Formula	Symmetry	Case	Functional	Result	experiment
ordered Cs₂Cd₀.₅Zn₀.₅Pb	C2/m, #12	substitutional Au on the Cd site (Au_Cd), 1 in 4	HSE06	total magnetization of the cell 1 μ_B; maximum atom-resolved spin moment 0.110 μ_B	-
V4InAlC2	P-6m2	(11-20) surface, 5.9 Å film	HSE06	mean density of states in a window of roughly ±0.2 eV centred on EF 0.312 states/eV per atom	-
(110) Ti₃PdNi₂ surface	P4/mmm, #123	7.9 Å film	r2SCAN	mean density of states in a window of roughly ±0.2 eV centred on EF 1.107 states/eV per atom	-
HfCu₂Al	P6₃/mmc, #194	neutral Cu vacancy (V_Cu), 32-atom cell	HSE06	mean density of states in a window of roughly ±0.4 eV centred on EF 0.308 states/eV per atom	-
(010) IrPdSi₂ surface	P2₁/m, #11	5.3 Å film	PBEsol	surface energy σ 2.00 J m⁻²	-
(101) Ti₂Rh₄Ni₂B surface	I4/mmm, #139	13.2 Å film	r2SCAN	⟨dNN⟩ 2.118 Å; distance between the top and bottom atomic planes of the slab 11.12 Å; separation of the closest pair of atoms 1.907 Å	-
(101̄1) hcp Ag surface	P6₃/mmc, #194	8.8 Å film	r2SCAN	surface energy σ 0.97 J m⁻²	Ag (Fm-3m): mean surface energy = 1.13 J/m² (solid-vapor interface)
MoAs2	C2/m	-	r2SCAN	mean atomic volume 17.0 Å3/atom	MoAs2 (C2): volume = 16.77 Å³/atom (diffraction)